First-principles data

crystal & symmetry & case & experiment & functional & remark & result \\
\hline
MgCu2-type LaAl$_{2}$ & - & - & a = 8.12 Å (Cu2Mg type (C15)) & rVV10 & - & lattice constant a 8.153 Å \\
eulytite-type Bi$_{4}$Ge$_{3}$O$_{12}$ & - & - & volume 15.34 Å³/atom (diffraction) & optB88-vdW & - & volume 15.6 Å³ per atom \\
MnSiO3 & P21/c & - & - & PBE & - & isotropic shear modulus 31.7 GPa; isotropic Young's modulus 79.4 GPa; isotropic Poisson's ratio 0.254; elastic constant C11 71.8 GPa; elastic constant C12 19.4 GPa; elastic constant C13 51.1 GPa \\
wurtzite CdSe & P63mc & on the r2SCAN+rVV10 structure & bulk modulus 53 GPa (wurtzite) & RPA & - & bulk modulus 54 GPa \\
Si & - & - & refractive index 3.44 (diamond, at 2500 nm) & HSE06 & of the electrons alone, at long wavelengths & refractive index 3.34; birefringence 0.000 \\
alpha-Mg$_{3}$Bi$_{2}$ & - & - & shear modulus 13.4 GPa (resonant ultrasound spectroscopy), Young's modulus 36 GPa (by resonant ultrasound spectroscopy) & r²SCAN0 & - & isotropic shear modulus 17.2 GPa; isotropic Young's modulus 45.6 GPa; isotropic Poisson's ratio 0.325; elastic constant C11 74.9 GPa; elastic constant C12 37.4 GPa; elastic constant C13 21.1 GPa \\
lacunar spinel GaV$_{4}$Se$_{8}$ & F$\bar{4}$3m & - & - & RPBE & - & spin moment of V 1.21 μB \\
cubic perovskite CaZrO$_{3}$ & - & - & a = 4.02 Å (diffraction) & r²SCAN & - & lattice constant a 4.110 Å \\
hexagonal Mn5Si3 & P63/mcm & - & ordered moment 2.3 μB (for Mn, the largest of the sites' moments) & vdW-DF2 & - & spin moment of Mn 2.73 μB \\
CaI$_{2}$ & P$\bar{3}$m1 & geometry from r2SCAN plus rVV10 nonlocal correlation & band gap 6.0 eV & CAM-B3LYP & - & calculated band gap 7.40 eV \\
apatite Ca$_{5}$(PO$_{4}$)$_{3}$F & - & - & volume 12.51 Å³/atom (diffraction) & r²SCAN+rVV10 & - & volume 12.3 Å³ per atom \\
LiMgVO$_{4}$ & Cmcm & - & volume 10.80 Å³/atom (293 K, diffraction) & B3LYP & - & volume 10.9 Å³ per atom \\
tetragonal NaBH$_{4}$ & P4$_{2}$/nmc & - & - & LDA & - & volume 8.2 Å³ per atom \\
Ti3SiC2 & P63/mmc & - & bulk modulus 206 GPa (diamond-anvil cell XRD) & PBE+D3 & - & bulk modulus 199 GPa \\
brannerite-type MgV2O6 & C2/m & - & a = 9.28, b = 3.501, c = 6.731 Å (powder, X-ray diffraction, on the paper's own axes) & HSEsol & it relaxed far from the starting structure & lattice constant a 9.739 Å; lattice constant b 3.481 Å; lattice constant c 6.876 Å; cell angle β 99.70 degrees \\
fcc Sr & - & - & longitudinal speed of sound 2760 m/s, or 2.76 km/s (fcc, 298 K), transverse speed of sound 1520 m/s, Debye temperature 148 K (fcc) & LDA & - & longitudinal speed of sound 2.89 km/s; transverse speed of sound 1.65 km/s; Debye temperature 138 K \\